Calculated properties

[DFT-PBE] GeSSe, 2D form: minimum optical phonon frequency ω_min at the Γ point (imaginary modes negative) = 124.1 cm⁻¹
[DFT-r2SCAN] ordered Si0.75Sn0.25 (space group P-4m2, #115), ε_biax = +1.6% in the (001) plane: minimum optical phonon frequency ω_min at the Γ point (imaginary modes negative) = 108.9 cm⁻¹
[vdW-DF2] GaIn2As3 (space group Imm2, #44), strained +6.75% in shear between [001] and [100]: minimum optical phonon frequency ω_min at the Γ point (imaginary modes negative) = 46.90 cm⁻¹
[PET-MAD-S 1.6+D3(BJ) (machine-learned potential)] ordered In0.5Ga0.5P (space group P3m1, #156): minimum optical phonon frequency ω_min at the Γ point (imaginary modes negative) = 64.97 cm⁻¹
[MACE-MPA-0 (machine-learned potential)] HfZrS4, sheet, +2.4% uniaxial strain along a shortest lattice vector: minimum optical phonon frequency ω_min at the Γ point (imaginary modes negative) = 49.55 cm⁻¹
[PET-OMat-S (machine-learned potential)] In3BN4 (space group P3m1, #156): minimum optical phonon frequency ω_min at the Γ point (imaginary modes negative) = -286.6 cm⁻¹
[DFT-PBE] HfOs (space group Pm-3m), -2% biaxial strain in the (111) plane: minimum optical phonon frequency ω_min at the Γ point (imaginary modes negative) = 146.7 cm⁻¹
[SevenNet-0 (machine-learned potential)] ordered Ga0.5Al0.5N (space group R3m, #160), strained +2.25% in shear between [11-20] and [1-100]: minimum optical phonon frequency ω_min at the Γ point (imaginary modes negative) = 177.1 cm⁻¹
[SevenNet-l3i5 (machine-learned potential)] ordered CoNiSn0.5Ge0.5 (space group P3m1, #156): minimum optical phonon frequency ω_min at the Γ point (imaginary modes negative) = 72.21 cm⁻¹
[PET-OMat-S (machine-learned potential)] cubic perovskite ZrBaO3, pressure: 3 GPa: minimum optical phonon frequency ω_min at the Γ point (imaginary modes negative) = 110.1 cm⁻¹
[MACE-MPA-0 (machine-learned potential)] Ni4PtCo2Fe (space group P-4m2, #115): minimum optical phonon frequency ω_min at the Γ point (imaginary modes negative) = 118.4 cm⁻¹
[MACE-MPA-0+D3(BJ) (machine-learned potential)] TiZr2S3Se3 (space group P3m1, #156): minimum optical phonon frequency ω_min at the Γ point (imaginary modes negative) = 18.49 cm⁻¹
[PET-OMat-S (machine-learned potential)] 2H-Si0.5Ge0.5, biaxially strained by -2.4% in the (0001) plane, cell otherwise fixed: minimum optical phonon frequency ω_min at the Γ point (imaginary modes negative) = 68.69 cm⁻¹
[CHGNet 0.3.0 (machine-learned potential)] cubic CsPbCl3 (space group Pm-3m): minimum optical phonon frequency ω_min at the Γ point (imaginary modes negative) = -41.27 cm⁻¹
[PET-MAD-S 1.6 (machine-learned potential)] WCd2GeO6 (space group R3, #146): minimum optical phonon frequency ω_min at the Γ point (imaginary modes negative) = 91.23 cm⁻¹
[r2SCAN+rVV10] ordered GaTe0.5Se0.5 (space group P-3m1, #164): minimum optical phonon frequency ω_min at the Γ point (imaginary modes negative) = 30.78 cm⁻¹
[MACE-MPA-0 (machine-learned potential)] Fe2BiLaO6 (space group R32, #155): minimum optical phonon frequency ω_min at the Γ point (imaginary modes negative) = -110.7 cm⁻¹
[DFT (LDA)] ordered W0.5Mo0.5S2 (space group P-6m2, #187), pressure: 1 GPa: minimum optical phonon frequency ω_min at the Γ point (imaginary modes negative) = 36.46 cm⁻¹
[PBEsol+D3] Hg2SSe (space group P3m1): minimum optical phonon frequency ω_min at the Γ point (imaginary modes negative) = 10.41 cm⁻¹
[DFT-PBEsol] TiAl (space group P4/nmm): minimum optical phonon frequency ω_min at the Γ point (imaginary modes negative) = 106.8 cm⁻¹
[SevenNet-l3i5 (machine-learned potential)] Tc2ThSi2 (space group I4/mmm, #139): minimum optical phonon frequency ω_min at the Γ point (imaginary modes negative) = 56.84 cm⁻¹
[DFT-PBE] hcp Li, +2% [11-20] uniaxial strain (remark: doubtful): minimum optical phonon frequency ω_min at the Γ point (imaginary modes negative) = 117.7 cm⁻¹
[DFT-PBEsol] cubic BaSnO3 (space group Pm-3m): minimum optical phonon frequency ω_min at the Γ point (imaginary modes negative) = 121.3 cm⁻¹, ⟨ε∞⟩ = 5.011, directionally averaged long-wavelength refractive index = 2.239, ne − no = 0.000; vs measured: electronic permittivity 3.39 (cubic perovskite, single crystal), refractive index 1.92 (single crystal, at 1800 nm, melt-grown)
[DFT-PBEsol] beta-Si3N4, ε_biax = +0.75% in the (11-20) plane: minimum optical phonon frequency ω_min at the Γ point (imaginary modes negative) = 172.5 cm⁻¹, ⟨ε∞⟩ = 4.323, directionally averaged long-wavelength refractive index = 2.079; vs measured: unstrained Si3N4 (P63/m): electronic permittivity 4; unstrained Si3N4 (β, P63/m): refractive index 2.05 (at 589 nm, in the basal plane)